DFT results

Zr3Si3N8 (space group R3), under biaxial strain of +1.2% in the (0001) plane by DFT (PBEsol) -> atomic volume 12 Å³/atom
ordered Mg0.5Cd0.5In2S4 (space group F-43m) by PET-OMAD-S (machine-learned potential) -> atomic volume 23 Å³/atom
B20 CoGe, P = 8 GPa by DFT (PBEsol) -> atomic volume 11 Å³/atom
NbSe2F (space group Amm2), at 4 GPa by MACE-MPA-0 (machine-learned potential) -> atomic volume 25 Å³/atom
NbMoCN (space group R3m) by PET-MAD-S 1.6 (machine-learned potential) -> atomic volume 11 Å³/atom
Ba2Sn (space group Pnma), +1.5% uniaxial deformation along [001] by DFT (PBE) -> atomic volume 45 Å³/atom
HgZnSe2 (space group P63mc) by SevenNet-l3i5+D3(BJ) (machine-learned potential) -> atomic volume 26 Å³/atom
ordered Ge0.25Si0.75 (space group P-4m2) by PET-MAD-S 1.6 (machine-learned potential) -> atomic volume 21 Å³/atom
AlNi (space group R-3m) by DFT (PBEsol) -> atomic volume 12 Å³/atom; vs experiment: AlNi (Pm-3m): volume = 11.96 Å³/atom (diffraction)
Al7P3As4 (space group C2) by DFT (PBE) -> atomic volume 22 Å³/atom
ordered Cd0.5Zn0.5S (space group Cm), +0.5% uniaxial deformation along [001] by DFT (PBEsol) -> atomic volume 22 Å³/atom
B4N2PAs (space group Imm2) by DFT-LDA -> atomic volume 12 Å³/atom